Measurements on undoped Bi2Se3 (quintuple-layer structure, R-3m) find a band gap of 0.3 eV (ARPES). With LDA, we obtain for Bi-site Sn in Bi2Se3 (R-3c, No. 167) (1/12 substitution) (remark: doubtful: the moment doesn't fit the electron count, so bands are partly filled on this k-mesh) a computed largest energy gap near the Fermi level of 0.229 eV and a computed HOMO-LUMO energy gap ΔE_HL of 0.000 eV.

With EAM (force field), we obtain for Pt5Pd (P2/m) (remark: doubtful: the cell's symmetry or starting geometry may have kept it from a lower structure) an average volume per atom of 15.4 A^3/atom.

With r2SCAN, we obtain for CsScCdCl6(11-20) surface (P312, No. 149) (13.3-Å-thick slab) an IP of 7.56 eV.

With r2SCAN, we obtain for Hg2Mo2NiIr3 (I4mm, No. 107) a density of states N(E) averaged over approximately E_F ± 0.4 eV of 0.568 states/eV per atom, a Voigt–Reuss–Hill shear modulus of 80.39 GPa, an aggregate Young's modulus Y (VRH) of 213.9 GPa, a ΔE_mix vs. P4/mmm HgMoIr2 and P4/mmm HgMoNi2 of -2.528 meV atom⁻¹, a Poisson's ratio (Voigt–Reuss–Hill average) of 0.331 and an aggregate compressional wave velocity V_P of 4.400 km s⁻¹.

With LDA, we obtain for Mg2VI6 (C2/m, No. 12) (remark: doubtful) a direction-averaged hole mass m_h (harmonic mean) of 4.545 m₀.

Calculations on Hf2TaNbGe2 (Immm, No. 71) with PET-MAD-S 1.6 (machine-learned potential) yield an E_f of -0.65 eV/atom.

Calculations on MgBe2Zn2S5(11-20) surface (R3m, No. 160) (7.3-Å-thick slab) with r2SCAN yield a CBM depth below vacuum of 2.83 eV.

Calculations on a neutral Mg vacancy (site 4 of 4) in Sr2Mg5In3 (P-4m2) (30-atom cell) with r2SCAN yield a density of states N(E) averaged over approximately E_F ± 0.4 eV of 0.469 states/eV per atom.

Calculations on B-site Zn in BaBiBS4 (P-1, No. 2) (1/6 substitution) with r2SCAN+rVV10 yield a substitution energy E_sub of 1.83 eV.

With PBEsol, we obtain for MgCuP(110) surface (F-43m, No. 216) (8.2-Å-thick slab) a computed lowest direct band-gap energy E_dir of 0.231 eV.

Calculations on Sn-site Bi (6-fold site) in SrSn2Te3 (Pmc2_1, No. 26) (1/8 substitution) with PET-OMat-S (machine-learned potential) yield a substitution energy E_sub of 0.65 eV.

With HSE06, we obtain for VZrCN (R-3m) a density of states N(E) averaged over approximately E_F ± 0.4 eV of 0.353 states/eV per atom.

Calculations on In2Ga2ZnCuO8 (Pm) with SevenNet-l3i5 (machine-learned potential) yield a Voigt–Reuss–Hill shear modulus of 44.56 GPa, an aggregate Young's modulus Y (VRH) of 121.2 GPa, a highest Gamma-point phonon wavenumber of the calculated cell of 600.9 cm-1, a ΔE_mix vs. R3m InGaZnO4 and R3m InGaCuO4 of 11.81 meV atom⁻¹, a Poisson's ratio (Voigt–Reuss–Hill average) of 0.361 and an aggregate compressional wave velocity V_P of 5.772 km s⁻¹.

With PBEsol, we obtain for CrAl(110) surface (P4/nmm, No. 129) (12.6-Å-thick slab) a work function φ of 4.68 eV.

With HSE06, we obtain for Pt3Ag(11-20) surface (R-3m, No. 166) (4.1-Å-thick slab) (remark: doubtful: it includes the strain energy of another functional's geometry) a surface energy of 1.82 J m⁻².

With HSE06, we obtain for As substituting for O (site 1 of 2) in Cu4O3 (I41/amd) (1 in 12) a density of states N(E) averaged over approximately E_F ± 0.4 eV of 0.088 states/eV per atom, a spin polarization ratio near the Fermi energy of -75.61 %, a net magnetic moment of the simulation cell (spin only) of 3 μB and a maximum atom-resolved spin moment of 0.706 μB.

With r2SCAN+D3(BJ), we obtain for a neutral native Hf interstitial in HfTiBr6 (P-31m, No. 162) (24-atom supercell) a maximum atomic displacement in the host lattice of 0.222 Å.

Calculations on Rb-site Cs in Rb2KCoH6 (Fm-3m, No. 225) (1/8 substitution) with SCAN (remark: doubtful: it includes the strain energy of another functional's geometry) yield a substitution energy E_sub of 0.12 eV.

Calculations on the (100) surface of RbCl2 (I4/mmm) (4.5 Å film) with HISS yield an IP of 7.49 eV.

Calculations on P-site Si (site 7 of 7) in In4Ga3P7 (R3m, No. 160) (1/21 substitution) with HSE06 yield a substitution energy E_sub of 2.11 eV.

Calculations on ScTa2VRu4 (P4/mmm, No. 123) with PBEsol yield a density of states N(E) averaged over approximately E_F ± 0.4 eV of 1.009 states/eV per atom, a spin polarization ratio near the Fermi energy of 25.15 %, a maximum atom-resolved spin moment of 0.753 μB and a ΔE_mix vs. P4/mmm ScV3Ru4 and P4/mmm ScTa3Ru4 of 1.771 meV atom⁻¹.

Calculations on Rb2H2SeO2Cl4 (Cmc2_1, No. 36) with r2SCAN+D3(BJ)-ATM yield a computed largest energy gap near the Fermi level of 3.129 eV and a computed HOMO-LUMO energy gap ΔE_HL of 3.129 eV.

With r2SCAN+rVV10, we obtain for Mo3RuCo2Si3(11-20) surface (P3m1, No. 156) (3.9-Å-thick slab) (remark: doubtful: it includes the strain energy of another functional's geometry) a surface energy of 2.42 J m⁻².

Calculations on As-site Ge in Ba4As (Pm-3m, No. 221) (12.5% Ge doping) with SCAN+rVV10 yield a density of states N(E) averaged over approximately E_F ± 0.4 eV of 1.024 states/eV per atom.

Calculations on Sc2In2S(11-20) surface (R-3m, No. 166) (3.5-Å-thick slab) with HSE06 (remark: doubtful: it includes the strain energy of another functional's geometry) yield a surface energy of 0.89 J m⁻².

Calculations on a neutral Na vacancy (site 2 of 3) in Na3MoO3F3 (R3) (30-atom cell) with r2SCAN+D3(BJ)-ATM yield a net magnetic moment of the simulation cell (spin only) of 1 μB and a maximum atom-resolved spin moment of 0.169 μB.

Calculations on the (111) surface of Cu3Sn (Pm-3m) (8.8 Å film) with r2SCAN yield a mean nearest-neighbour distance of 2.607 Å, a film thickness measured between the outermost atomic centers of 7.244 Å and a closest atom–atom distance of 2.553 Å.

With HSE06, we obtain for Zn-site Ni in ZnTe (P6_422, No. 181) (1/12 substitution) (remark: doubtful: it includes the strain energy of another functional's geometry) a substitution energy E_sub of 0.80 eV.

Calculations on neutral C in an interstitial position in IrIn8O8 (I4/mmm, No. 139) (34-atom supercell) with r2SCAN yield a maximum atomic displacement in the host lattice of 0.224 Å.

Calculations on the (010) surface of Mg4La2PtPd (Amm2) (6.4 Å film) with WC yield a work function φ of 2.65 eV.

Calculations on neutral Te on the Br site in a sheet of RhTeBr (36-atom supercell) with PBEsol (remark: doubtful) yield a work function φ of 5.46 eV.

With PBEsol, we obtain for a (0001) film of Co3Pd (about 8 Å thick, with Cu for the outermost Pd) a work function φ of 5.01 eV.